{"formula": "ordered GaTe0.5Se0.5", "case": "two-dimensional crystal", "xc": "PBE+D3(BJ)", "calculated bandgap [eV]": 1.9}
{"formula": "rutile-type RhO2", "case": "(100)-oriented surface, 11.2 Å thick film", "xc": "DFT (PBE)", "calculated bandgap [eV]": 0.0}
{"formula": "ferroelectric LiNbO3", "case": "(11-20)-oriented surface, 7.7 Å thick film", "xc": "HSE06@PBE", "calculated bandgap [eV]": 4.8, "expt.": "bulk LiNbO3 (R3c): optical gap = 3.78 eV (single crystal, indirect, non-reduced crystal, optical absorption)"}
{"formula": "zincblende Si0.5Ge0.5", "sg": "#216", "case": "(110)-oriented surface, H-passivated thin film, t = 17.7 Å", "xc": "DFT (PBE)", "calculated bandgap [eV]": 0.8, "expt.": "Si0.5Ge0.5 (alloy, amorphous): optical gap = 1.43 eV (film, hydrogenated a-Si,Ge:H, about 50 at.% Ge, magnetron sputtered, Tauc plot)"}
{"formula": "ε-InSe", "sg": "P-6m2", "case": "sheet, 3 layers", "xc": "HSE06@PBE", "calculated bandgap [eV]": 1.4, "expt.": "InSe (P-6m2): optical gap = 1.9 eV (film, 2 layers, 300 K, photoluminescence)"}
{"formula": "ordered W0.75Mo0.25Se1.5Te0.5", "sg": "#6", "xc": "r2SCAN+D3(BJ)", "calculated bandgap [eV]": 0.9}
{"formula": "ordered KSnAs0.5Sb0.5", "sg": "#156", "case": "(11-20)-oriented surface, 8.7 Å thick film", "xc": "PBE0@PBE", "calculated bandgap [eV]": 1.7}
{"formula": "Rb5H4Cl", "sg": "#139", "xc": "HSE06@PBE", "calculated bandgap [eV]": 3.8}
{"formula": "3R-MoS2", "sg": "#160", "case": "two-dimensional crystal, 1L nanosheet", "xc": "DFT-LDA", "calculated bandgap [eV]": 1.8}
{"formula": "ordered In0.5Al0.5N", "sg": "#122", "case": "(110)-oriented surface, 5.0 Å thick film", "xc": "DFT (PBE)", "calculated bandgap [eV]": 0.6, "expt.": "In0.5Al0.5N (alloy, wurtzite, P63mc): optical gap = 2.56 eV (film, sputtered on sapphire, degenerate n-type 10^20-10^21 cm-3, Burstein-Moss shifted)"}
{"formula": "Sc2Si3N4O3", "sg": "P-421m", "xc": "HSE06 hybrid DFT", "calculated bandgap [eV]": 3.7}
{"formula": "spinel CdIn2O4", "sg": "#227", "xc": "HSE06@PBE", "calculated bandgap [eV]": 2.3}
{"formula": "ordered Ga0.5Al0.5N", "sg": "#166", "xc": "PBE+D3(BJ)", "calculated bandgap [eV]": 2.4}
{"formula": "CeIr3", "sg": "#166", "xc": "r2SCAN meta-GGA", "calculated bandgap [eV]": 0.0, "expt.": "band gap = 0 eV (a metal, no gap)"}
{"formula": "AlBP2", "sg": "#8", "xc": "PW91", "calculated bandgap [eV]": 1.3}
{"formula": "zincblende GaN", "sg": "#216", "xc": "r2SCAN meta-GGA", "calculated bandgap [eV]": 2.2, "expt.": "band gap = 3.27 eV (sphalerite)"}